First-principles data

RaSr4Cl10 [#166] by r2SCAN+rVV10 → in-plane (ab) electron effective mass 0.40 mₑ, electron mass parallel to the c-axis 0.59 mₑ
aluminium arsenide [#136] by r2SCAN meta-GGA → in-plane (ab) electron effective mass 0.28 mₑ, electron mass parallel to the c-axis 0.39 mₑ [experiment: AlAs (F-43m): electron mass = 0.71 m_e (low temperature); AlAs (zinc blende, F-43m): electron mass = 0.71 m_e (density-of-states)]
LuOsH5 [Cmcm] by r2SCAN meta-GGA → electron mass parallel to the c-axis 0.32 mₑ, me* along b 1.0 mₑ, me*[100] 2.8 mₑ
monoclinic germanium monoarsenide by r2SCAN+rVV10 → me* along b 0.12 mₑ, me* at 24° from the (100) plane normal 0.13 mₑ, effective mass mn* for electrons 24° away from the c axis 0.34 mₑ [experiment: electron mass = 0.18 m_e (single crystal, light holes, 120 K, time-resolved ARPES)]
vanadium(III) borate [#11] by r2SCAN+U → effective mass mn* for electrons 4° away from the c axis 3.7 mₑ, me* along b 8.3 mₑ, me* at 4° from the (100) plane normal 17 mₑ
CuVO3 [Cm] by r2SCAN meta-GGA → me* along b 1.0 mₑ, me* at 3° from the (100) plane normal 3.0 mₑ, effective mass mn* for electrons 3° away from the c axis 9.5 mₑ
TlAgB2Cl8 [#148] by r2SCAN+rVV10 → in-plane (ab) electron effective mass 1.1 mₑ, electron mass parallel to the c-axis 1.3 mₑ
SrIn2UCl8 [#47] by r2SCAN+rVV10 → me*[100] 4.1 mₑ, me* along b 16 mₑ
PbLa2Cl8 [C2/m] by r2SCAN+rVV10 → electron effective mass along a direction 25° from [10−1] 5.3 mₑ, me* along b 7.9 mₑ, electron effective mass along a direction 24° from [101] 31 mₑ
K7(O2)6Cl [#148] by r2SCAN meta-GGA → in-plane (ab) electron effective mass 21 mₑ, electron mass parallel to the c-axis 8.7 mₑ
InSnF3 [#36] by r2SCAN+rVV10 → electron mass parallel to the c-axis 0.55 mₑ, me*[100] 0.60 mₑ, me* along b 0.65 mₑ
LiTl2IrCl6 [P-3m1] by r2SCAN+rVV10 → in-plane (ab) electron effective mass 0.90 mₑ, electron mass parallel to the c-axis 4.1 mₑ
C12H12N4O7 [#4] by r2SCAN+rVV10 → me* along b 8.8 mₑ
K2BaAm2O7 [#139] by r2SCAN meta-GGA → in-plane (ab) electron effective mass 2.8 mₑ
CsGe2Cl5 [#140] by r2SCAN+rVV10 → in-plane (ab) electron effective mass 0.33 mₑ
tetrapotassium cadmium hexachloride [#167] by r2SCAN+rVV10 → in-plane (ab) electron effective mass 0.54 mₑ, electron mass parallel to the c-axis 0.52 mₑ
Na2MnSnCl6 [R3] by r2SCAN+U+rVV10 → in-plane (ab) electron effective mass 3.2 mₑ, electron mass parallel to the c-axis 2.5 mₑ
Na2Ga2GeS6 [#43] by r2SCAN meta-GGA → electron mass parallel to the c-axis 0.92 mₑ, me* along b 1.2 mₑ, me*[100] 1.3 mₑ
neodymium(III) hydroxide [#176] by r2SCAN meta-GGA → in-plane (ab) electron effective mass 0.63 mₑ, electron mass parallel to the c-axis 0.56 mₑ
aluminium niobate [#12] by r2SCAN meta-GGA → me* along b 0.97 mₑ, me*[100] 3.9 mₑ
Cs3CeSb2Te6 [#12] by r2SCAN+rVV10 → effective mass of electrons at an angle of 2° to the crystallographic a axis 2.7 mₑ, me* along b 2.9 mₑ, electron effective mass along a direction 2° from the reciprocal axis c* 34 mₑ
TlSrPS4 [#62] by r2SCAN+rVV10 → electron mass parallel to the c-axis 0.37 mₑ, me*[100] 0.38 mₑ, me* along b 0.57 mₑ
C10H10Br2CdN2S2 [#43] by r2SCAN+rVV10 → electron mass parallel to the c-axis 3.6 mₑ, me*[100] 4.0 mₑ, me* along b 22 mₑ
CsCeTeS [#187] by r2SCAN+rVV10 → in-plane (ab) electron effective mass 5.2 mₑ, electron mass parallel to the c-axis 4.8 mₑ